Simulation summary

Task: estimate the GGA-PBEsol result for Ca4Al4P4CN3 (I4mm).
Answer: mean atomic volume 15.9 Å^3/atom

Q: What does BLYP give for TaCu (R-3m)?
A: The mean atomic volume is 16.3 Å^3/atom.

Task: estimate the rev-vdW-DF2 result for LiO2I (Cmcm).
Answer: mean atomic volume 15.9 Å^3/atom

Q: What does r²SCAN give for fcc Fe (Fm-3m) (-0.5% [110] uniaxial strain)?
A: The mean atomic volume is 12.3 Å^3/atom.
As measured, unstrained Fe (Fm-3m) has a volume of 11.58 Å³/atom (diffraction).

Q: What does r²SCAN give for BaW7O9 (P4/mmm)?
A: The mean atomic volume is 12.0 Å^3/atom.

Task: estimate the MACE-MPA-0 (machine-learned potential) result for SnSe (tin selenide) (F-43m).
Answer: mean atomic volume 38.0 Å^3/atom
In experiments on SnSe (Fm-3m), the volume is 27.27 Å³/atom (diffraction).

Task: estimate the GGA-PBEsol result for matlockite-type GdOCl (-3% [001] uniaxial strain).
Answer: mean atomic volume 16.7 Å^3/atom

Task: estimate the r²SCAN result for zircon-type HfSiO4 (-0.5% [001] uniaxial strain).
Answer: mean atomic volume 10.7 Å^3/atom
As measured, unstrained HfSiO4 (I41/amd) has a volume of 10.73 Å³/atom (diffraction).

Q: What does r²SCAN give for the Mg-Ni-Ga compound Mg2NiGa3 (R-3m)?
A: The mean atomic volume is 15.9 Å^3/atom.

Task: estimate the PBE+U result for Gd3Pd20P6 (Fm-3m).
Answer: mean atomic volume 16.1 Å^3/atom

Task: estimate the HSE06 result for CsMg2Cd2As3 (cesium magnesium cadmium arsenide) (P-4m2).
Answer: mean atomic volume 27.6 Å^3/atom

Task: estimate the PET-OMat-S (machine-learned potential) result for FeCoPd6 (P4/mmm).
Answer: mean atomic volume 14.6 Å^3/atom

Task: estimate the SCAN+rVV10 result for Zr2Mo2C3N (R-3m).
Answer: mean atomic volume 11.5 Å^3/atom

Task: estimate the GGA-PBEsol result for B3 BeS ((111)-plane biaxial strain: -1.5%).
Answer: mean atomic volume 13.8 Å^3/atom

Task: estimate the PET-OMat-S (machine-learned potential) result for the W-Ru-Co compound WRu2Co (R-3m).
Answer: mean atomic volume 13.9 Å^3/atom

Task: estimate the PET-OMAD-S (machine-learned potential) result for KNbS3 (potassium niobium sulfide) (Amm2) (-2.4% [001] uniaxial strain).
Answer: mean atomic volume 22.8 Å^3/atom

Q: What does SevenNet-0 (machine-learned potential) give for Mg4ZrAg5 (P4/mmm) (+1% biaxial strain in the (110) plane)?
A: The mean atomic volume is 19.1 Å^3/atom.

Task: estimate the r²SCAN result for the Zr-Sn compound Zr5Sn4 (P63/mcm).
Answer: mean atomic volume 22.3 Å^3/atom

Task: estimate the r²SCAN result for the Rh-Cu-Al compound Rh3CuAl2 (P3m1).
Answer: mean atomic volume 13.5 Å^3/atom

Q: What does SOGGA give for the Co-Pd-Ni compound CoPdNi (Imm2) ((001)-plane biaxial strain: +1.6%)?
A: The mean atomic volume is 12.0 Å^3/atom.

Task: estimate the HSE06 result for the Ag-Zn-In compound AgZnIn2 (R-3m).
Answer: mean atomic volume 20.9 Å^3/atom

Q: What does r²SCAN give for Na2SnBrI3 (I4mm)?
A: The mean atomic volume is 43.6 Å^3/atom.

Task: estimate the HISS result for the Hf-Mo compound HfMo2 (Fd-3m).
Answer: mean atomic volume 17.7 Å^3/atom
In experiments on it, the volume is 17.93 Å³/atom (diffraction).

Q: What does GGA-PBEsol give for W (Fd-3m) ((001)-plane biaxial strain: +2.25%)?
A: The mean atomic volume is 16.5 Å^3/atom.
In experiments on unstrained W (Im-3m), the volume is 15.85 Å³/atom (298 K, diffraction).

Q: What does r²SCAN give for V (Pm-3n)?
A: The mean atomic volume is 13.6 Å^3/atom.
Experiment gives V (Im-3m) a volume of 13.86 Å³/atom (diffraction).

Q: What does PET-MAD-S 1.6+D3(BJ) (machine-learned potential) give for CsNa2VSe4 (cesium sodium vanadium selenide) (I-42m)?
A: The mean atomic volume is 30.8 Å^3/atom.

Q: What does PET-OMat-S (machine-learned potential) give for ordered Hg0.5Cd0.5Se0.5Te0.5 (R3m)?
A: The mean atomic volume is 33.5 Å^3/atom.

Q: What does PET-OMAD-S+D3(BJ) (machine-learned potential) give for As2S2Se (R3m)?
A: The mean atomic volume is 19.6 Å^3/atom.

Task: estimate the PET-OMat-S (machine-learned potential) result for SmTi2AlN (samarium titanium aluminum nitride) (P4/mmm) (pressure: 3 GPa).
Answer: mean atomic volume 16.8 Å^3/atom

Q: What does r2SCAN+rVV10 give for Ge2Se3 (Pnma)?
A: The mean atomic volume is 23.6 Å^3/atom.

Task: estimate the r²SCAN result for the Co-Pt compound CoPt3 (Pm-3m) ((110)-plane biaxial strain: -1%) (remark: doubtful: the cells may be in different spin or electronic states, so their differences needn't come from the stated change).
Answer: mean atomic volume 14.4 Å^3/atom
When unstrained CoPt3 (Pm-3m) is measured, the volume is 14.06 Å³/atom (diffraction).

Q: What does PET-OMat-S+D3(BJ) (machine-learned potential) give for C7H6Cl4N2O2 (Cc) (pressure: 4 GPa)?
A: The mean atomic volume is 11.0 Å^3/atom.
As measured, C7H6Cl4N2O2 (Cc) at ambient pressure has a volume of 13.28 Å³/atom (295 K, diffraction).